DFT results

With PBEsol, we obtain for Zr2CoNiSi4 [Pm] ((001)-plane biaxial strain: -0.75%) an average volume per atom of 14.5 A^3/atom.

As measured, PdSi (Pnma) has a volume of 14.51 Å³/atom (diffraction). With PBEsol, we obtain for MnP-type PdSi [Pnma] an average volume per atom of 14.5 A^3/atom.